Calculated properties

PET-OMAD-S (machine-learned potential) predicts that Ta substituting for Zr in Zr2Pd9Ga (P4/mmm) (1 in 4) has a substitution energy of 1.3 eV. rVV10 gives Hf substituting for Sn in NbV2Sn2S10 (P-3m1) (1 in 6) an electronic density of states near the Fermi level (within about 0.4 eV) of 0.473 states/eV per atom, an electron spin polarization in an energy window around E<sub>F</sub> of 60.08 %, a total spin magnetic moment of the cell of 6.564 μB and a maximum local spin moment of 1.135 μB. LDA predicts that the point defect Li<sub>Ag</sub> (site 2 of 2) in KAgCdSe<sub>2</sub> (potassium silver cadmium selenide) (P-1) (1-in-6 replacement) (remark: doubtful: it includes the strain energy of another functional's geometry) has a substitution energy of -1.6 eV. v2-sregTM gives a Re dopant on a Sn site in yuanjiangite (AuSn) (1 out of 16) (remark: doubtful) a total spin magnetic moment of the cell of 2.635 μB. r²SCAN gives the (110) surface of Mg2Sc2Cu (I4/mmm) (6.9 Å film) an E<sub>surf</sub> of 1.2 J/m^2. v2-sregTM predicts that a (110) film of Ti<sub>4</sub>MnIr intermetallic (thickness of about 8 Å, with substitution of the outermost Ir by Pt) has a work function of 4.4 eV. LDA predicts that a (100) slab of Au<sub>2</sub>Cu<sub>2</sub>Sn intermetallic (P4/mbm) (t<sub>film</sub> = 3.5 Å) (remark: doubtful) has an electronic density of states near the Fermi level (within about 0.2 eV) of 0.284 states/eV per atom. SOGGA predicts that TaNb<sub>2</sub>Co<sub>9</sub> intermetallic (R-3m) has an electronic density of states near the Fermi level (within about 0.4 eV) of 1.121 states/eV per atom. PBEsol gives the point defect B<sub>i</sub> (q = 0) in Al2 B3 N6 Sc1 (Cm) (supercell size: 36 atoms) (remark: doubtful) a computed widest DOS gap near the Fermi level E<sub>F</sub> of 0.873 eV. PBEsol gives a neutral Y vacancy in YCu3O4 (Pm-3n) (32-atom cell, from the pure elements) a defect formation enthalpy ΔH<sub>f</sub> of 7.5 eV. PBEsol+DMFT gives Ag substituting for Ni in MgNi2 (Fd-3m) (1 in 16) a maximum dynamically screened moment of a d shell in the paramagnetic state of 0.142 μB and a max. instantaneous d moment of 0.967 μB. PET-OMat-S (machine-learned potential) predicts that Fe5Ga2Al (I4/mmm) has an E<sub>form</sub> of -0.1 eV/atom. r²SCAN predicts that CaAg2Zn2 (I4/mmm) has a volume of 20 Å3/atom. SevenNet-l3i5 (machine-learned potential) gives the point defect Hg<sub>Au</sub> (site 1 of 2) in Au<sub>3</sub>Ag<sub>12</sub>Cu intermetallic (P4/mmm) (1-in-6 replacement) a substitution energy of 0.3 eV. r²SCAN+rVV10 predicts that a (010) slab of Mg<sub>2</sub>AgInSe<sub>4</sub> (magnesium silver indium selenide) (Cm) (t<sub>film</sub> = 8.5 Å) has an electron affinity of 4.1 eV. BEEF-vdW gives Sc2 Se1 Si1 (R-3m) (remark: doubtful: it includes the strain energy of another functional's geometry) an E<sub>form</sub> of -1.1 eV/atom. SG4 predicts that a neutral N vacancy in Ti4ZnN2 (Cmcm) (42-atom cell, from the pure elements) (remark: doubtful: it includes the strain energy of another functional's geometry) has a defect formation enthalpy ΔH<sub>f</sub> of 4.5 eV. HSE06 predicts that the (110) surface of Sc4GeTe4 (C2/m) (7.6 Å film) has an ionization energy of 5.0 eV. r²SCAN predicts that the point defect Vac<sub>Sb</sub> (q = 0) (next to 2 Al and 2 Ga) in Ga<sub>2</sub>AlSb<sub>3</sub> (gallium aluminum antimonide) (Cm) (supercell size: 36 atoms) has a computed widest DOS gap near the Fermi level E<sub>F</sub> of 0.232 eV and a computed highest occupied to lowest unoccupied eigenvalue gap of 0.000 eV. HSE06 gives the point defect Sn<sub>Si</sub> in hexagonal YSi<sub>2</sub> (1-in-16 replacement) an electronic density of states near the Fermi level (within about 0.4 eV) of 0.441 states/eV per atom. DD-r²SCANH gives Cu substituting for Ni (next to 4 C) in CsNiC2N2Cl (I4/mmm) (1 in 4) (remark: doubtful) a computed widest DOS gap near the Fermi level E<sub>F</sub> of 4.073 eV, a computed highest occupied to lowest unoccupied eigenvalue gap of 4.073 eV and a total spin magnetic moment of the cell of 5 μB. HSE06 gives the (001) surface of MgBi2O6 (P42/mnm) (9.8 Å film) a computed band gap of 1.9 eV. Measurements on bulk MgBi2O6 (P42/mnm) find a band gap of 1.8 eV (powder, optical band gap). r²SCAN predicts that Sr<sub>2</sub>Pd<sub>3</sub>Au<sub>3</sub>Ga<sub>2</sub> intermetallic (C2/m) has an electronic density of states near the Fermi level (within about 0.4 eV) of 0.380 states/eV per atom. r²SCAN predicts that the point defect In<sub>Al</sub> (next to 3 Al and 5 Au) in Sr<sub>2</sub>Au<sub>5</sub>Al<sub>5</sub> intermetallic (Pmmm) (1-in-10 replacement) has an a of 4.368 Å, a length of lattice vector b of 5.618 Å, a unit cell dimension c of 9.978 Å, an average distance from the dopant site to its 8 nearest neighbors of 2.875 Å and a relative change in mean atomic volume of 1.793 %.